* Sr4Ag3Ga (space group #25): PET-MAD-S 1.6 (machine-learned potential) bulk modulus 32 GPa
* HgSnS2 (space group #38): HSE06 density of states within about 0.2 eV of the Fermi level 0.261 states/eV per atom, mean Fermi velocity 9.556 10⁵ m/s
* NbRuIr2 (space group #123): r2SCAN (remark: doubtful: differences from other cells or methods may come from unequal k-meshes, smearings or other settings) elastic constant C44 245.1 GPa
* Sr2AgCd (space group #11): PBEsol density of states within about 0.2 eV of the Fermi level 0.722 states/eV per atom
* BaNi4O7 (space group #176), cell parameters taken from BaFe4O7: r2SCAN (remark: doubtful) density of states within about 0.4 eV of the Fermi level 0.341 states/eV per atom, spin polarisation near the Fermi level -97.84 %, largest spin moment on one atom 1.730 μB
* Ga3B3As4Bi2 (space group #156), uniaxial strain ∥ [11-20]: +3%: r2SCAN lattice constant a 3.875 Å, lattice constant c 19.00 Å, density 6.328 g/cm³, mean distance to the nearest neighbour 2.270 Å, shortest distance from Ga to its first shell of neighbours 2.406 Å, mean transverse strain -0.594 %
* BiPO4 (space group #63): r2SCAN calculated band gap 2.7 eV; vs measured: BiPO4 (P21/c): band gap = 3.87 eV (powder, diffuse reflectance)
* Sn3SiC (space group #46): r2SCAN density 6.300 g/cm³, mean distance to the nearest neighbour 2.324 Å, lattice constant a 2.895 Å, lattice constant b 5.800 Å, lattice constant c 24.88 Å, mean distance from the Sn site to its first shell of neighbours 2.922 Å
* LaGdBiO2 (space group #123): MACE-MPA-0 (machine-learned potential) shear modulus (Hill average) 26.22 GPa, Young's modulus (Hill average) 68.46 GPa, elastic constant C11 108.1 GPa, elastic constant C12 62.26 GPa, elastic constant C13 31.72 GPa, elastic constant C33 78.37 GPa
* SiH8 (space group I-4m2), at 1 GPa: GW (G0W0@HSE06) calculated smallest direct gap 11.18 eV
* ScNiGa (space group P-62m): r2SCAN volume 15 Å³/atom
* HfTiRh6In4 (space group Amm2), +2% biaxial strain in the (001) plane, other dimensions held: r2SCAN density of states within about 0.4 eV of the Fermi level 0.463 states/eV per atom, energy relative to the unstrained cell 14.06 meV/atom, mean in-plane stress, positive in tension 6.840 GPa